Calculated properties

| Formula | Space group | Case | Theory | Remark | Result | measured |
|---|---|---|---|---|---|---|
| SrMg4Ga2 | Cmmm, orthorhombic | neutral vacancy on the Sr sublattice, periodic cell with 42 atoms | GGA-PBEsol | - | electronic density of states near the Fermi level (within about 0.4 eV) 0.458 states/eV per atom | - |
| HfTiGe | P-62m, hexagonal | - | r2SCAN+SOC | - | electronic density of states near the Fermi level (within about 0.2 eV) 0.490 states/eV per atom | - |
| Sc2VIr5B2 | P4/mbm, tetragonal | - | r²SCAN | - | electronic density of states near the Fermi level (within about 0.4 eV) 0.335 states/eV per atom; spin polarisation of the electronic states near the Fermi level 51.16 %; largest single-site spin moment (m_max) 1.194 μB | - |
| Y5Zr3N8 | R-3m, rhombohedral | Hf atom occupying a Zr lattice site, 1 out of 6 | r2SCAN+D3(BJ)+SOC | doubtful: it includes the strain energy of another functional's geometry | ΔE_sub 0.0 eV | - |
| Ti2NiB2 | P4/mbm | Co substituting for Ni, 1 in 8 | GGA-PBEsol | - | electronic density of states near the Fermi level (within about 0.4 eV) 0.606 states/eV per atom | - |
| Au8Ga2Sb | P-1, triclinic | neutral vacancy on the Au sublattice (8-fold site), pure-element reservoirs, 33-atom supercell | HSE | doubtful: it includes the strain energy of another functional's geometry | E_form 0.0 eV | - |
| Ba4CaAl5Sn | P-6m2 | Zn substituting for Sn, 1 in 4 | r2SCAN+rVV10 | - | ΔE_sub 2.3 eV | - |
| MgAg3 | P63/mmc | (0001) surface, 4.7 Å film | AM05 | - | electronic density of states near the Fermi level (within about 0.2 eV) 0.307 states/eV per atom | - |
| Mg2NbRh4In | P4/mmm, tetragonal | neutral vacancy on the Rh sublattice, pure-element reservoirs, 32-atom supercell | GGA-PBEsol | - | E_form 2.0 eV | - |
| CdSn3Zn2O6 | Cm | neutral F interstitial, 24-atom cell | rVV10 | - | largest atomic shift in the host crystal 0.169 Å | - |
| LaNiO3 | R-3c, rhombohedral | - | AM05 | - | electronic density of states near the Fermi level (within about 0.4 eV) 0.452 states/eV per atom; spin polarisation of the electronic states near the Fermi level -10.91 %; largest single-site spin moment (m_max) 0.177 μB | - |
| (11-20) SnSi3CGe3 surface | R3m, rhombohedral | 7.6 Å thick film | r²SCAN | - | surface formation energy 1.3 J m-2 | - |
| RuCo3Cu | R3m, rhombohedral | - | BEEF-vdW | - | electronic density of states near the Fermi level (within about 0.2 eV) 1.123 states/eV per atom; spin polarisation of the electronic states near the Fermi level -35.35 %; largest single-site spin moment (m_max) 1.687 μB | - |
| (100) La4SnSe3 surface | I4/mmm, tetragonal | 12.3 Å thick film | HISS | - | theoretical band-gap energy 0.0 eV | - |
| RbTl3I4 | Cmmm, orthorhombic | neutral H interstitial, pure-element reservoirs, 32-atom supercell | GGA-PBEsol | - | E_form 2.0 eV | - |
| MgI2 (magnesium iodide) | R-3m, rhombohedral | two-dimensional (2D) nanosheet, 2 monolayers | rVV10 | - | cleaving energy 0.3 J m-2 | - |
| (100) Na2CdTiO4 surface | I-4, tetragonal | 5.1 Å thick film | LDA | - | conduction band minimum below the vacuum level 3.0 eV | - |
| (11-20) RbPdF6 surface | R-3m, rhombohedral | 3.9 Å thick film | HSE | doubtful: it includes the strain energy of another functional's geometry | surface formation energy 0.0 J m-2 | - |
| Cu3Sn | I4/mmm, tetragonal | neutral vacancy on the Cu sublattice (site 1 of 2), periodic cell with 32 atoms | SOGGA | - | electronic density of states near the Fermi level (within about 0.4 eV) 0.270 states/eV per atom | - |
| (010) YTaN2O surface | Pmc2_1, orthorhombic | 6.1 Å thick film | HISS+SOC | - | theoretical minimum vertical band gap 3.424 eV | bulk YTaN2O (alloy, Pnma): band gap 2.1 eV (diffuse reflectance) |
| AlSiO3 | - | slab cut parallel to the (10-10) plane, around 8 Å in thickness, indices relative to the ordered structure's axes, outermost O exchanged for S | r²SCAN | - | ionisation energy 6.0 eV | - |
| Ba2CaS3 | P-3m1, trigonal | P atom occupying a S lattice site (next to 3 Ba and 3 Ca), 1 out of 12 | GGA-PBEsol | - | total spin magnetic moment of the cell 1 μB; largest single-site spin moment (m_max) 0.484 μB | - |
| Mg2Ni3B | R-3m, rhombohedral | neutral interstitial B, periodic cell with 24 atoms | r²SCAN | - | electronic density of states near the Fermi level (within about 0.4 eV) 0.389 states/eV per atom | - |
| Ta4WSe10 | - | Nb atom occupying a Ta lattice site (site 4 of 4) in a sheet, 1 out of 8 | r²SCAN | - | lattice parameter along the a axis 3.440 Å; length of lattice vector b 14.99 Å; geometric thickness (center to center of the outermost atoms) 3.417 Å; mean distance between the dopant and its 6 nearest neighbours 2.610 Å; relative change in area per atom 0.116 % | - |
| (100) Y3ZnN surface | Cmcm, orthorhombic | 5.3 Å thick film | GGA-PBEsol | - | vacuum work function 2.7 eV | - |
| YScSe2 | P4/mmm, tetragonal | neutral Sc-on-Se antisite (next to 4 Sc and 2 Y), pure-element reservoirs, 32-atom supercell | r²SCAN | doubtful | E_form 5.4 eV | - |
| Ca4IrO6 | R-3c, rhombohedral | - | BLYP | - | largest single-site spin moment (m_max) 0.578 μB | ordered moment 0.42 μB (for Ir, taking the moments' arrangement from a calculation, at 4 K, by neutron diffraction, on a powder) |
| ordered CsCaAs0.5Sb0.5 | P4mm, tetragonal | - | r2SCAN-L | - | cell volume per atom 40 A^3/atom | - |
| Zr3Mn3Ge2Si | P-62m, hexagonal | - | GGA-PBEsol | - | lattice parameter along the a axis 6.557 Å; cell length c 3.775 Å; density 7.229 g cm⁻³; mean NN distance 2.553 Å; shortest interatomic distance 2.423 Å | - |
| ordered Zr0.625Ti0.375N | Cmm2, orthorhombic | Hf atom occupying a Zr lattice site (site 1 of 4), 1 out of 10 | r2SCAN+SOC | - | electronic density of states near the Fermi level (within about 0.4 eV) 0.374 states/eV per atom | - |
| Ta4MoC4 | I4/m, tetragonal | - | PET-OMAD-S (machine-learned potential) | - | ΔE_f -0.6 eV per atom | - |
| (100) Mg2Rh2Zn surface | P4/mbm, tetragonal | 12.9 Å thick film | r2SCAN+D3(BJ)-ATM | - | vacuum work function 3.9 eV | - |